DFT results

formula	symmetry	theory	remark	result	expt.
calcite-type cadmium carbonate	-	B3LYP	-	length of lattice vector a 4.979 angstrom; lattice constant c 16.665 angstrom	a = 4.92, c = 16.298 Å (calcite type (otavite), 299 K, X-ray diffraction)
Nowotny chimney-ladder Mn₁₅Si₂₆	-	revPBE+D3	-	length of lattice vector a 5.402 angstrom; lattice constant c 63.896 angstrom	a = 5.525 Å (298 K)
orthorhombic Ba₃Ho₂P₄S₁₆	Pbcn, orthorhombic	PBE+D3	-	length of lattice vector a 18.942 angstrom; b-axis length 10.181 angstrom; lattice constant c 12.509 angstrom	a = 19.088, b = 10.248, c = 12.565 Å (293 K, diffraction, on the paper's own axes)
antifluorite lithium selenide	-	PBE0	-	length of lattice vector a 5.974 angstrom	a = 6.02 Å (anti-fluorite, 298 K)
cubic Cu₃N (cuprous nitride)	Pm-3m, cubic	rev-vdW-DF2	-	length of lattice vector a 3.809 angstrom	a = 3.807 Å (ReO3 type)
beta-Ti₃Au	-	optB88-vdW	-	length of lattice vector a 5.089 angstrom	a = 5.1 Å (cP8)
triclinic ZnMoO₄ (zinc molybdate)	P-1, triclinic	PBE+D3	D3 may have made this false	length of lattice vector a 6.986 angstrom; b-axis length 8.396 angstrom; lattice constant c 9.692 angstrom; α 96.81 degrees; ∠(a, c) 106.78 degrees; γ 101.65 degrees	-
orthorhombic KTiO(AsO₄) (potassium titanyl arsenate)	Pna2₁, orthorhombic	RPBE	-	length of lattice vector a 13.504 angstrom; b-axis length 6.756 angstrom; lattice constant c 11.057 angstrom	a = 13.138, b = 6.582, c = 10.787 Å (diffraction, on the paper's own axes)
HgF	I4/mmm	revPBE	-	length of lattice vector a 4.209 angstrom; lattice constant c 10.857 angstrom	a = 3.66, c = 10.9 Å (calomel type (D3_1))
cubic potassium niobium oxide	-	B3LYP	-	length of lattice vector a 4.014 angstrom	a = 4.018 Å (cubic perovskite)
orthorhombic CeNiC₂ (cerium nickel carbide)	Amm2, orthorhombic	r2SCAN+D3	-	length of lattice vector a 3.842 angstrom; b-axis length 4.493 angstrom; lattice constant c 6.024 angstrom	a = 3.874, b = 4.546, c = 6.159 Å (orthorhombic Amm2, 293 K, single crystal XRD, on the paper's own axes)
goslarite (ZnSO₄·7H₂O)	-	vdW-DF-cx	-	length of lattice vector a 6.690 angstrom; b-axis length 11.839 angstrom; lattice constant c 12.021 angstrom	-
Heusler Co₂TiGa	-	r2SCANh	-	length of lattice vector a 5.846 angstrom	a = 5.848 Å (L2_1)
FeGe2	I4/mcm	rVV10	-	length of lattice vector a 5.969 angstrom; lattice constant c 4.987 angstrom	a = 5.911, c = 4.951 Å (CuAl2 type)
wurtz-kesterite Li₂ZnSnSe₄	-	LAK	-	length of lattice vector a 6.838 angstrom; b-axis length 7.172 angstrom; lattice constant c 10.872 angstrom; ∠(a, c) 128.89 degrees	a = 6.685, b = 7.03 Å (single crystal, 296 K, single-crystal X-ray diffraction, on the paper's own axes)
cadmium tin phosphide chalcopyrite	-	BLYP	-	length of lattice vector a 6.102 angstrom; lattice constant c 11.968 angstrom	a = 5.9, c = 11.52 Å
tetragonal cerium dicarbide	I4/mmm, tetragonal	vdW-DF2	-	length of lattice vector a 3.947 angstrom; lattice constant c 6.547 angstrom	a = 3.878, c = 6.488 Å
Laves phase CsBi₂	Fd-3m, cubic	DFT-PBE	-	length of lattice vector a 9.854 angstrom	a = 9.76 Å (C15 Cu2Mg type)
cubic lanthanum dihydride	-	LAK	-	length of lattice vector a 5.741 angstrom	a = 5.663 Å (cubic, 0 K)
hexagonal yttrium disilicide	-	BLYP	-	length of lattice vector a 4.169 angstrom; lattice constant c 4.055 angstrom	a = 3.83, c = 4.14 Å (diffraction)
NiWO4	P2/c	HSE06+D3	D3 may have made this false	length of lattice vector a 4.575 angstrom; b-axis length 5.635 angstrom; lattice constant c 4.875 angstrom; ∠(a, c) 89.86 degrees	a = 4.6, b = 5.666, c = 4.912 Å (powder X-ray diffraction, on the paper's own axes)
orthorhombic CaPtO₃ (calcium platinum oxide)	Cmcm, orthorhombic	vdW-DF-cx	-	length of lattice vector a 3.148 angstrom; b-axis length 9.819 angstrom; lattice constant c 7.349 angstrom	a = 3.126, b = 9.92, c = 7.351 Å (diffraction, on the paper's own axes)
cubic Laves phase LaAl2	Fd-3m	rev-vdW-DF2	-	length of lattice vector a 8.104 angstrom	a = 8.14 Å (C15)
rhombohedral nickel subsulphide	-	DFT-PBE	-	length of lattice vector a 5.730 angstrom; lattice constant c 7.125 angstrom	a = 5.746, c = 7.134 Å (heazelwoodite, rhombohedral)